Simulation summary

crystal & space group & system & theory & result & experiment \\
\hline
In4GaAs2Sb3 & R3m & +2% biaxial strain in the (001) plane & PBE & elastic strain energy 6.248 meV per atom; mean in-plane stress (negative in compression) 1.503 GPa & - \\
VO2 & I41/amd & - & CHGNet 0.3.0 (machine-learned potential) & mean atomic volume 11.4 A^3/atom & VO2 (P21/c): volume = 9.79 Å³/atom (diffraction) \\
TiWN & P3m1 & - & r2SCAN & density of states within about 0.2 eV of the Fermi energy 0.390 states/eV per atom; mean Fermi velocity ⟨v$_{F}$⟩ 5.513 10⁵ m/s & - \\
CdZn$_{5}$S$_{6}$ & #156 & at 1 GPa & GLLB-SC & hole effective mass m$_{h}$* harmonically averaged over directions 0.654 m0 & - \\